1. PbFeO(BO3) (Pnma): revPBE a 7.554 Å, b-axis lattice constant 6.075 Å, c-axis lattice parameter 8.446 Å [observed: a = 6.984, b = 5.974, c = 8.345 Å (diffraction, on the paper's own axes)]
2. monoclinic KLuW₂O₈ (potassium lutetium tungstate) (C2/c, no. 15): HSEsol maximum Gamma-point phonon wavenumber with the LO-TO correction 978 cm-1
3. orthorhombic CsGeB₃O₇ (Pna2₁, no. 33): HSE06 calculated direct gap Eg^dir 6.64 eV [observed: band gap 5.76 eV]
4. cubic MgO (magnesium oxide) (Fm3̄m, no. 225): BLYP K0 146 GPa [observed: bulk modulus 162.2 GPa (periclase)]
5. α-rhodium(III) oxide: r2SCAN V/N 11 Å^3/atom
6. cubic ZrO2 (Fm-3m): SCAN V/N 11 Å^3/atom [observed: volume 10.99 Å³/atom (diffraction)]
7. monoclinic NiWO₄ (nickel tungstate) (P2/c, no. 13): optB86b-vdW spin contribution to the Ni magnetic moment 1.47 μB [observed: ordered moment 2.25 μB (single crystal, for Ni, single-crystal neutron diffraction)]
8. filled skutterudite CeOs₄P₁₂: rVV10 shear modulus (isotropic average) 115 GPa, E_iso 278 GPa, polycrystalline Poisson's ratio ν 0.211, C11 318 GPa, C12 81.4 GPa, C13 81.4 GPa
9. cubic potassium manganese fluoride: PBE+D3 spin contribution to the Mn magnetic moment 4.12 μB [observed: ordered moment 5 μB (perovskite, for Mn)]
10. Mn5Si3O12 (Ia-3d): rev-vdW-DF2 E_f -2.1 eV atom⁻¹
11. rhombohedral RbClO₃ (rubidium chlorate) (R3m, no. 160): vdW-DF-cx calculated direct gap Eg^dir 5.11 eV
12. rhombohedral Sr₃Cr₂O₈ (R3̄m, no. 166): B3LYP E_f -2.7 eV atom⁻¹
13. B1 potassium iodide: HSE06+D3 TO(Γ) frequency 115 cm-1 [observed: zone-centre TO phonon 12.2 meV]
14. α-NbO2 (I41/a): PBE longitudinal wave velocity vl 7.45 km/s, transverse acoustic velocity 3.77 km/s, TD 548 K [observed: longitudinal speed of sound 7.832 km/s (tetragonal, 296 K, Hill average from single-crystal constants, ultrasonic pulse), transverse speed of sound 4.069 km/s (tetragonal, 298 K, Hill average from single-crystal constants, ultrasonic pulse), Debye temperature 597.1 K (tetragonal, 298 K, from elastic constants, Hill average from single-crystal constants, ultrasonic pulse)]
15. monoclinic molybdenum dioxide (P2₁/c, no. 14): revTPSS a 5.559 Å, b-axis lattice constant 4.890 Å, c-axis lattice parameter 5.649 Å, angle between the a and c axes 120.43 degrees [observed: a = 5.618, b = 4.867, c = 5.637 Å (monoclinic, powder XRD, on the paper's own axes)]
16. monoclinic copper(II) fluoride: rVV10 E_f -1.7 eV atom⁻¹ [observed: formation enthalpy -542.7 kJ/mol, or -1.875 eV/atom (298 K)]